Calculated properties

zinc-blende ZnSe (+3% biaxial strain in the (001) plane) was studied in GW (G0W0@PBE), where its calculated direct band gap equals 2.105 eV. When unstrained ZnSe (F-43m) is measured, the band gap is 2.8 eV (bulk).

Within DFT-r2SCAN, KAgGeS3 [P21] (remark: doubtful) is found to have a hole effective mass (harmonic mean over directions) of 2.024 m₀.

Ba2TiSnO6 [P4mm] (+3% uniaxial strain along [110]) was studied in DFT-PBEsol, where its calculated direct band gap equals 2.886 eV.

ordered In0.5Ga0.5As [P-4m2] (on the lattice of InGaP2) was studied in r2SCAN+D3(BJ), where its calculated direct band gap equals 1.021 eV. Experimentally, unstrained In0.5Ga0.5As (alloy, F-43m) has a band gap of 0.75 eV.

ordered NiAl0.75In0.25 [Im-3m] was studied in PET-OMat-S (machine-learned potential), where its incompressibility equals 148 GPa.

Within MS2, a freestanding sheet of indium(II) selenide (InSe) (-0.75% biaxial strain in its plane) is found to have a hole effective mass (harmonic mean over directions) of 4.172 m₀.

Within PET-OMat-S (machine-learned potential), ordered Hf0.4Zr0.2Ti0.4N [R3m] is found to have a ΔHf of -1.8 eV per atom.

Within MS2, BC2P [Pmm2] is found to have an average electron effective mass of 0.49 m₀.

ScYO3 [P3m1] was studied in SevenNet-l3i5 (machine-learned potential), where its volume equals 13 Å3/atom.

Within PET-OMAD-S (machine-learned potential), ordered Sn0.25Si0.75 [P3m1] (-0.8% uniaxial strain along [11-20]) is found to have an E(ε) − E(0) of 0.476 meV/atom and a σ (uniaxial, tension positive) of -0.819 GPa.

Li4Ni3TeO8 [R-3m] was studied in PBE+U, where its largest on-site spin moment equals 1.760 Bohr magnetons.

Within DFT-PBE, vacancy-ordered double perovskite caesium hexachlorogermanate is found to have an ε(0) of 6.

Mn3PdN [Pm-3m] (on the lattice of Mn3NiN) was studied in rSCAN, where its near-Fermi-level density of states (DOS, window half-width ≈ 0.2 eV) equals 0.480 states/eV per atom, its spin polarization near the Fermi level equals 36.74 % and its largest on-site spin moment equals 2.992 Bohr magnetons.

Within GW (G0W0@LDA), SnSiO4 [Cmmm] (-4.5% biaxial strain in the (100) plane, other dimensions held) is found to have a calculated bandgap of 5.6 eV.

Within DFT-PBE, elemental iron (Fe) [I4/mmm] is found to have a near-Fermi-level density of states (DOS, window half-width ≈ 0.4 eV) of 1.289 states/eV per atom and a largest on-site spin moment of 1.632 Bohr magnetons. Experimentally, Fe (fcc, Fm-3m) has an ordered moment of 0.7 μB (for Fe, metastable fcc phase).

Within DFT-PBEsol, Pb2HfSnO6 [Pmm2] is found to have a crystal density of 9.628 g/cm³, an average nearest-neighbor distance of 2.128 Å, a length of lattice vector a of 4.099 Å, a lattice constant b of 8.152 Å, a lattice parameter c of 4.168 Å and an average nearest-neighbor distance at the 5-coordinate Sn site of 2.043 Å.

cubic BaTiO3 [Pm-3m] (-2.4% uniaxial strain along [110]) was studied in DFT-r2SCAN, where its crystal density equals 6.157 g/cm³, its average nearest-neighbor distance equals 2.140 Å, its min. Ba–1NN distance equals 2.756 Å, its maximum first-shell bond length around barium equals 2.834 Å and its average transverse strain equals 0.566 %. In the lab, unstrained BaTiO3 (cubic, Pm-3m) shows a density of 6.017 g/cm³ (above 393 K).

Within rSCAN, Ba2TiRuO6 [P4/mmm] (+0.5% biaxial strain in the (100) plane) (remark: doubtful) is found to have a largest on-site spin moment of 0.042 Bohr magnetons.

Within PBE+D3(BJ), In3GaO6 [R-3] (R-3 order with 50% unlike pairs) (remark: doubtful: it includes the strain energy of another functional's geometry) is found to have an E − E(R3 ordering) of 7.493 meV/atom.

magnesium telluride (MgTe) [F-43m] was studied in SevenNet-0 (machine-learned potential), where its vL (polycrystal) equals 3.742 km s⁻¹, its shear sound speed (polycrystalline) equals 1.807 km s⁻¹ and its ΘD (elastic) equals 185.7 K.

Within DFT-r2SCAN, Y2HfGeO7 [Cm] is found to have a min. Ge–1NN distance of 1.727 Å and a maximum first-shell bond length around germanium of 1.937 Å.

Within PET-OMAD-S (machine-learned potential), CuAu-I Al0.5In0.5As (remark: without LO-TO splitting) is found to have a highest-frequency Γ mode without LO–TO splitting of 339 cm^-1.

Within DFT (LDA), BaZn2As2 [Pnma] (-1.5% uniaxial strain along [100]) is found to have a maximum first-shell bond length around arsenic of 2.560 Å and an average transverse strain of 0.382 %.

Within PBE0, silver(I) sulfide (Ag2S) [Cmcm] (-1.2% biaxial strain in the (100) plane) is found to have a calculated bandgap of 2.3 eV. In the lab, unstrained Ag2S (P21/c) shows a band gap of 1.0 eV (diffuse reflectance spectroscopy).